Simulation summary

Compound	Space group	Case	Functional	Remark	Result	experiment
ilmenite TiMgO3	-	ruthenium on the magnesium site (Ru_{Mg}), 1/8 substitution	r²SCAN	-	ΔE_sub 5.47 eV	-
Zn2SnMgO4	Pmm2	neutral oxygen monovacancy (V_{O}) (next to 2 Sn and 2 Zn), 32-atom host supercell	HSE06+D3(BJ)	-	calculated widest DOS gap near the Fermi level EF 0.501 eV; calculated HOMO-LUMO gap 0.364 eV	-
ScCs3F6	Fm-3m	-	MS0	-	formation enthalpy -3.35 eV/atom	-
Pt12W	Im-3	neutral interstitial carbon (C_{i}), 26-atom host supercell	r²SCAN	-	maximum host-atom displacement Δr_max 0.096 angstrom	-
RhV	P4/mmm	molybdenum on the vanadium site (Mo_{V}), 1/16 substitution	HISS	-	mean density of states in a window of roughly ±0.4 eV centred on EF 0.600 states/eV per atom	-
PdFeYSi2	I-4m2	(100) surface plane, 9.9 Å thick layer	r²SCAN	doubtful: it includes the strain energy of another functional's geometry	surface formation energy 1.72 J/m²	-
Al2SSe2	Imm2	(110) surface plane, 10.8 Å thick layer	LDA	doubtful: it includes the strain energy of another functional's geometry	surface formation energy 0.56 J/m²	-
hexagonal Laves phase Os2Gd	-	(10-10) surface plane, 4.6 Å thick layer	GGA-PBEsol	-	magnetic moment 2.30 Bohr magnetons per atom	-
Bi2Rh2Sr	P2_1/m	-	HSE06	doubtful: it includes the strain energy of another functional's geometry	formation enthalpy -0.57 eV/atom	-
Rb2GeClBr3	Immm	-	HSE06	-	hole effective mass (harmonic mean over directions) 0.194 m_0	-
ordered Ge0.75Si0.25C	Pm	gallium on the silicon site (Ga_{Si}), 1/4 substitution	SG4	-	mean density of states in a window of roughly ±0.4 eV centred on EF 0.247 states/eV per atom	-
inverse Heusler CoFe2Ge	-	-	SCAN	-	mean density of states in a window of roughly ±0.4 eV centred on EF 0.642 states/eV per atom; spin polarisation of the electronic states near the Fermi level -29.56 %; largest atomic spin magnetic moment 2.792 Bohr magnetons	-
YbBr2	Pbcn	-	HSE06	-	unit cell dimension a 6.734 angstrom; lattice parameter b 8.244 angstrom; unit-cell edge length c 7.408 angstrom; calculated density 5.375 g/cc; ⟨dNN⟩ 2.935 angstrom; minimum atomic pair distance r_min 2.935 angstrom	a = 6.677, b = 8.167, c = 7.319 Å (single crystal, 293 K, single-crystal X-ray diffraction, on the paper's own axes)
Al3Ag4	-	thin film exposing the (100) face, film thickness ~11 Å, {211}-oriented with respect to the parent cubic axes, Li in place of the outermost Ag	r²SCAN	-	mean density of states in a window of roughly ±0.2 eV centred on EF 0.295 states/eV per atom	-
AlW	-	thin film exposing the (001) face, ca. 11 Å thick, outermost aluminum exchanged for nickel	GGA-PBEsol	-	workfunction 4.26 eV	-
Ba3CaTe4	P2/c	Se substituting for Te (next to 4 Ba and 2 Ca), 4.17% Se	rev-vdW-DF2	-	calculated widest DOS gap near the Fermi level EF 1.485 eV; calculated HOMO-LUMO gap 1.485 eV	-
CoAl3	P63/mmc	(0001) surface, 3.7 Å film	rVV10	doubtful: it includes the strain energy of another functional's geometry	surface formation energy 1.68 J/m²	-
CaBSi	P-6m2	-	r²SCAN	-	formation enthalpy -0.43 eV/atom	-
PaCl4	I4_1/amd	(110) surface plane, 8.8 Å thick layer	mTASK	-	largest atomic spin magnetic moment 1.341 Bohr magnetons	-
CaZnPH	P63mc	(11-20) surface, 7.9 Å film	HSE06	-	IP 4.62 eV	-
BiTeS	C2/m	(001) surface plane, 16.9 Å thick layer	GGA-PBEsol	-	⟨dNN⟩ 2.630 angstrom; film thickness t from the outermost nuclear positions 14.12 angstrom; minimum atomic pair distance r_min 2.538 angstrom	-
zircon-type CrLuO4	-	(110) surface plane, 7.4 Å thick layer	HSE06	doubtful: the run may have ended in a false, metastable or unconverged electronic or spin state	calculated E_gap 0.00 eV	-
PbSnIn2Ta8C4	Imm2	-	r2SCAN+rVV10	doubtful: it includes the strain energy of another functional's geometry	formation enthalpy -0.40 eV/atom	-
Al6Cu2AgNi	P3m1	(11-20) surface plane, 6.2 Å thick layer	r²SCAN	-	surface formation energy 1.21 J/m²	-